Computed values

Q: What does r2SCAN+U give for PbMnCl4 (I4_1/a, No. 88)?
A: The E_form is -1.5 eV/atom.

Task: estimate the r²SCAN result for LuMg2TaO6 (R3, No. 146).
Answer: magnetic moment per atom 0.0 μB per atom

Q: What does GGA-PBEsol give for MgTa3C4 (Pm-3m, No. 221)?
A: The calculated band-gap energy is 0.0 eV.

Q: What does r²SCAN give for carbon dioxide (R-3c, No. 167)?
A: The E_form is -0.7 eV/atom.

Task: estimate the r²SCAN result for primitive tetragonal YRh4B4.
Answer: atomic volume 12 Å³ per atom
As measured, it has a volume of 11.59 Å³/atom (diffraction).

Task: estimate the r²SCAN result for Cs2AgCuO4 (Amm2, No. 38).
Answer: atomic volume 23 Å³ per atom

Q: What does r2SCAN+rVV10 give for In4AsP3 (Amm2, No. 38)?
A: The magnetic moment per atom is 0.0 μB per atom.

Q: What does r²SCAN give for BaMnSbAs (Imm2, No. 44)?
A: The D_calc is 5.73 g cm⁻³, the ΔE vs. competing phases is 13 meV/atom and the atomisation energy per atom is 3.61 eV/atom.

Q: What does r2SCAN+rVV10 give for BaI2 (Fm-3m)?
A: The magnetic moment per atom is 0.0 μB per atom.

Task: estimate the r2SCANh result for GaTeI (Pnnm, No. 58).
Answer: calculated band-gap energy 2.4 eV

Task: estimate the HSE06 result for CsYS2 (R-3m).
Answer: calculated Eg (direct) 3.71 eV

Task: estimate the r²SCAN result for Ca2MgTeO6 (P2_1/c, No. 14).
Answer: magnetic moment per atom 0.0 μB per atom

Q: What does r2SCAN+D4 give for C3H3N3Cl4 (C2, No. 5)?
A: The ΔE vs. competing phases is 317 meV/atom.

Task: estimate the r²SCAN result for Er2Rh3Si (R-3m).
Answer: E_form -1.1 eV/atom

Q: What does GGA-PBE give for MgFe2SiO6 (P-1, No. 2)?
A: The D_calc is 4.01 g cm⁻³, the ΔE vs. competing phases is 42 meV/atom and the atomisation energy per atom is 5.46 eV/atom.

Task: estimate the r²SCAN result for Li2EuCd (Fm-3m).
Answer: largest local moment 6.99 μB, net magnetization 0.00 T, magnitude of the spin polarization at the Fermi level 0.0 % and FM stabilisation energy against the most favourable competing order -48.5 meV per magnetic atom

Q: What does r²SCAN give for Li4Ba2PbO6 (P21/m)?
A: The E_form is -2.0 eV/atom.

Q: What does r2SCAN+D4 give for SICl3 (I-43m, No. 217)?
A: The atomic volume is 33 Å³ per atom.

Q: What does r²SCAN give for KCoO3 (P6_3/mmc, No. 194)?
A: The D_calc is 3.61 g cm⁻³, the atomisation energy per atom is 4.00 eV/atom and the density of states at the Fermi energy is 0.46 per eV per atom.

Q: What does r²SCAN give for AuPb3 (I-42m, No. 121)?
A: The E_form is -0.1 eV/atom.
In the lab, it shows a formation enthalpy of -6.41 kJ/mol (at 298 K, by solution calorimetry in liquid lead).

Task: estimate the r2SCAN+rVV10 result for Cs2AgAuF6 (P4/mmm, No. 123) (remark: the magnetic order is undecided).
Answer: largest local moment 0.46 μB, net magnetization 0.00 T, magnitude of the spin polarization at the Fermi level 0.0 % and FM stabilisation energy against the most favourable competing order -1.3 meV per magnetic atom

Q: What does r2SCAN+rVV10 give for TlCrCl3 (Imma, No. 74)?
A: The E_form is -1.4 eV/atom.

Q: What does GGA-PBE give for Sr2Pd2Al (Fdd2, No. 43)?
A: The D_calc is 5.49 g cm⁻³, the ΔE vs. competing phases is -14 meV/atom, the atomisation energy per atom is 3.49 eV/atom and the density of states at the Fermi energy is 0.57 per eV per atom.

Q: What does r²SCAN give for LiTmF4 (P4/nbm, No. 125)?
A: The D_calc is 6.21 g cm⁻³ and the ΔE vs. competing phases is 20 meV/atom.